Q: What does r2SCAN give for K8Tl3MgNbO3F12 (I4mm)?
A: The optical dielectric constant calculated with r2SCAN is 2.67.

Q: What does r2SCAN give for the (001) orthorhombic WNiPt surface (Pnma) (non-spin-polarized)?
A: The E$_{surf}$ is 2.63 J/m2.

Task: estimate the HSE06 result for rhombohedral Ti$_{3}$(BO$_{3}$)$_{4}$ (R$\bar{3}$).
Answer: calculated smallest direct gap 3.75 eV

Task: estimate the r2SCAN result for orthorhombic LiB$_{6}$C (Cmce).
Answer: enthalpy of formation -0.26 eV/atom

Task: estimate the r2SCAN result for monoclinic KBa$_{2}$IrO$_{6}$ (P2$_{1}$/c).
Answer: shear elastic modulus 26 GPa and Young modulus 69 GPa

Task: estimate the r2SCAN result for monoclinic InTa$_{8}$B$_{2}$Te$_{8}$ (Cm).
Answer: incompressibility 26 GPa

Q: What does r2SCAN give for monoclinic NaBaB$_{5}$O$_{9}$ (P2$_{1}$/c)?
A: The enthalpy of formation is -2.73 eV/atom.

Task: estimate the r2SCAN result for monoclinic Sc$_{6}$Se$_{5}$S (C2/m).
Answer: incompressibility 84 GPa

Task: estimate the r2SCAN result for the (001) tetragonal ordered In$_{0.5}$Al$_{0.5}$Cl$_{2}$ surface (I4$_{1}$/a).
Answer: E$_{surf}$ 0.07 J/m2

Task: estimate the r2SCAN+rVV10 result for monoclinic Rb$_{2}$GdScO$_{4}$ (P2/m).
Answer: net magnetic moment μ 0.00 Bohr magnetons per atom

Q: What does r2SCAN+rVV10 give for monoclinic GdAg$_{2}$RhC$_{16}$N$_{12}$ (Pm) (remark: the magnetic order is undecided)?
A: The highest magnetic moment on any atom is 6.88 Bohr magnetons, the saturation magnetization is 0.17 T and the energy advantage of parallel spin alignment over the best alternative arrangement is -1 meV per magnetic atom.

Q: What does r2SCAN give for YAuGe (P63mc)?
A: The average volume per atom is 20.9 A^3/atom.
Experimentally, it has a volume of 20.52 Å³/atom (diffraction).

Task: estimate the r2SCAN+U result for Ba4Mn4MoO3(PO4)(P2O7)3 (P1).
Answer: average volume per atom 13.5 A^3/atom

Task: estimate the HSE06 result for triclinic Bi$_{2}$GeTeO$_{8}$ (P$\bar{1}$).
Answer: calculated band gap 4.11 eV

Task: estimate the r2SCAN result for EuZr3C2N2 (R-3m).
Answer: average volume per atom 13.5 A^3/atom

Task: estimate the r2SCANh result for triclinic La$_{16}$AgBiIn$_{14}$O$_{48}$ (P1).
Answer: average volume per atom 14.1 A^3/atom

Task: estimate the r2SCAN result for NiCuAl3 (P-3m1).
Answer: incompressibility 132 GPa

Q: What does r2SCAN+rVV10 give for orthorhombic MoFeSi (Cmcm)?
A: The ρ$_{calc}$ is 8.10 g/cc, the energy relative to the most stable decomposition products is -18 meV/atom, the cohesive energy (E$_{coh}$) is 5.60 eV/atom and the DOS at E$_{F}$ is 0.48 per eV per atom.

Task: estimate the r2SCAN result for tetragonal Ba$_{3}$Mg$_{2}$Sc$_{2}$As$_{2}$O$_{5}$ (I4/mmm).
Answer: calculated smallest direct gap 1.89 eV

Task: estimate the r2SCAN+rVV10 result for SiBAsO6 (P1).
Answer: ρ$_{calc}$ 3.60 g/cc, energy relative to the most stable decomposition products 44 meV/atom and cohesive energy (E$_{coh}$) 5.65 eV/atom

Task: estimate the r2SCAN result for cubic CaLu$_{2}$O$_{4}$ (Fd$\bar{3}$m).
Answer: incompressibility 130 GPa

Q: What does r2SCAN, initial state alone give for B-Nb$_{2}$O$_{5}$ (element: O)?
A: The average O 1s binding energy in the initial-state approximation is 526.68 eV and the maximum O 1s BE difference between sites (initial-state estimate) is 0.12 eV.

Task: estimate the r2SCAN result for Sr5EuYAl(BO3)6 (P1).
Answer: shear elastic modulus 50 GPa and Young modulus 127 GPa

Task: estimate the r2SCAN result for orthorhombic Ca$_{2}$Nb$_{3}$Ge$_{4}$ (Pnma).
Answer: average formation energy E$_{f}$ for a vacancy set 1.97 eV